HSE06@PBE gives trigonal Ga4TeSeS2 (P3m1, #156) (+0.8% equibiaxial strain in (0001)) a computed direct gap Eg,dir of 1.046 eV.

LDA predicts that monoclinic Li2SeO3 (Cc, #9) (remark: doubtful) has a ΔEf of -1.82 eV/atom. Experimentally, Li2SeO3 (phase not stated) has a formation enthalpy of -1031.8 kJ/mol, or -1.7823 eV/atom (298 K, solution calorimetry).

MEAM (force field) predicts that rhombohedral nitinol (TiNi) (R-3m, #166) (external pressure of 9 GPa) has a V/N of 12.8 A^3/atom. Experimentally, TiNi (P21/m) at ambient pressure has a volume of 13.68 Å³/atom (diffraction).

GGA-PBE predicts that rhombohedral MgFeO3 (R-3, #148) (+1% equibiaxial strain in (0001)) has a spin polarization near EF of -100 %, a max. atomic spin moment ms of 1.617 μ_B, a strain energy of 2.134 meV atom⁻¹ and a direction-averaged in-plane stress σip (positive for tension) of 3.409 GPa.